First-principles data

DFT-r2SCAN gives the point defect V_Al× in Ga₂Al₂AsSb₃ (Pmm2) (32-atom cell) a calculated widest DOS gap near the Fermi level EF of 0.227 eV and a calculated HOMO-LUMO energy gap ΔEHL of 0.000 eV. DFT-PBEsol gives the point defect V_Si× (site 2 of 8) in ordered Si₀.₅Ge₀.₅ (R3m) (48-atom cell, Si-rich) (remark: doubtful) a formation energy of 2.56 eV. DFT-PBEsol predicts that the (100) surface of Cs2RhF4Cl2 (I4/mmm) (13.8 Å film) has a net magnetic moment μ of 0.11 Bohr magnetons per atom. MGGAC gives wurtzite BP (P63mc) a calculated widest DOS gap near the Fermi level EF of 1.570 eV and a calculated HOMO-LUMO energy gap ΔEHL of 1.570 eV. Measurements on BP (F-43m) find a band gap of 2.0 eV (300 K). rev-vdW-DF2 predicts that ZrRu6P4 (P-6m2) has an electronic DOS in a window of about ±0.4 eV centered on the Fermi energy of 0.383 states/eV per atom. DFT-r2SCAN gives KYO₂(112̄0) surface (P6₃/mmc) (6.9 Å film) a surface energy γ of 1.12 J m⁻². DFT-r2SCAN predicts that TiW(110) surface (Cmme) (5.1 Å film) has a workfunction of 3.84 eV. r2SCAN+D3(BJ) gives Ta₂Mo₂C₃(010) surface (C2/m) (7.7 Å film) a surface energy γ of 3.71 J m⁻².